Q: What does LDA give for trigonal GeGa$_{4}$Te$_{7}$ in P$\bar{3}$m1, No. 164 (remark: doubtful: it includes the strain energy of another functional's geometry)?
A: The formation energy is -0.15 eV per atom.

Task: estimate the rSCAN result for TiO2 in Pnma.
Answer: formation energy -3.31 eV per atom
In the lab, TiO2 (tetragonal (γ)) shows a formation enthalpy of -944 kJ/mol (298 K).

Task: estimate the PET-OMat-S (machine-learned potential) result for tetragonal InY$_{2}$AlN$_{4}$ (indium yttrium aluminum nitride) in P$\bar{4}$m2, No. 115.
Answer: formation energy -0.99 eV per atom

Task: estimate the PBE result for rhombohedral RuFe$_{3}$Si$_{4}$ (ruthenium iron silicide) in R3, No. 146 (remark: doubtful: it includes the strain energy of another functional's geometry).
Answer: formation energy -0.44 eV per atom

Task: estimate the PET-OMat-S (machine-learned potential) result for L12 YPt$_{3}$.
Answer: formation energy -1.01 eV per atom
Experimentally, it has a formation enthalpy of -347.6 kJ/mol, or -0.9007 eV/atom (direct synthesis calorimetry).

Q: What does LDA give for GaAlNP in P3m1?
A: The formation energy is -0.49 eV per atom.

Task: estimate the MACE-MPA-0 (machine-learned potential) result for In5AlP4As2 in P3m1.
Answer: formation energy -0.27 eV per atom

Q: What does PBE give for Zn2AsBr in P3m1?
A: The formation energy is -0.40 eV per atom.

Task: estimate the LDA result for trigonal Sb$_{6}$TeSe$_{5}$ in P3m1, No. 156 (remark: doubtful: it includes the strain energy of another functional's geometry).
Answer: formation energy -0.22 eV per atom

Task: estimate the PBE result for rhombohedral Mg$_{2}$HfGeO$_{6}$ in R3, No. 146.
Answer: formation energy -2.60 eV per atom

Task: estimate the PBEsol result for Sr2ZrSnO6 in P4/mmm.
Answer: formation energy -2.85 eV per atom

Q: What does MACE-MPA-0 (machine-learned potential) give for cubic SrCaHfTiO$_{6}$ in F$\bar{4}$3m, No. 216?
A: The formation energy is -3.36 eV per atom.

Task: estimate the PBEsol result for RhCo in R-3m (remark: doubtful: it includes the strain energy of another functional's geometry).
Answer: formation energy 0.10 eV per atom

Q: What does r2SCAN+rVV10 give for 3R-TaSe$_{2}$ (input structure: variant 1 in space group R3m) (remark: doubtful: it includes the strain energy of another functional's geometry)?
A: The formation energy is -0.91 eV per atom.

Task: estimate the r2SCAN+rVV10 result for rhombohedral Bi$_{4}$Se$_{3}$ (bismuth selenide) in R$\bar{3}$m, No. 166 (remark: doubtful: it includes the strain energy of another functional's geometry).
Answer: formation energy -0.30 eV per atom

Task: estimate the r2SCAN result for cubic CaRuO3 in Pm-3m.
Answer: formation energy -1.93 eV per atom

Q: What does LDA give for NaGaSSe in R3m?
A: The formation energy is -0.84 eV per atom.

Task: estimate the PBEsol result for orthorhombic intermetallic Fe$_{5}$Pt$_{3}$ in Cmmm, No. 65 (remark: doubtful: it includes the strain energy of another functional's geometry).
Answer: formation energy -0.14 eV per atom

Task: estimate the r2SCAN result for In2AlP2As in I-4m2 (remark: doubtful: it includes the strain energy of another functional's geometry).
Answer: formation energy -0.47 eV per atom

Task: estimate the rVV10 result for trigonal Ge$_{2}$Y$_{2}$Te$_{5}$ in P$\bar{3}$m1, No. 164.
Answer: formation energy -0.77 eV per atom

Q: What does optB86b-vdW give for wurtzite CdTe in P6$_{3}$mc, No. 186 (remark: doubtful: it includes the strain energy of another functional's geometry)?
A: The formation energy is -0.36 eV per atom.
When CdTe (F-43m) is measured, the formation enthalpy is -92 kJ/mol (298 K).

Q: What does LDA give for CdS in P-6m2 (remark: doubtful: it includes the strain energy of another functional's geometry)?
A: The formation energy is -0.39 eV per atom.
As measured, CdS (hexagonal, P63mc) has a formation enthalpy of -161.9 kJ/mol, or -0.839 eV/atom.

Task: estimate the PBE+U result for orthorhombic intermetallic GdMo$_{2}$Os$_{4}$Fe$_{6}$ in Immm, No. 71.
Answer: formation energy 0.05 eV per atom

Task: estimate the PBE result for orthorhombic Sc$_{5}$Mn$_{4}$Si$_{6}$ (scandium manganese silicide) in Immm, No. 71.
Answer: formation energy -0.63 eV per atom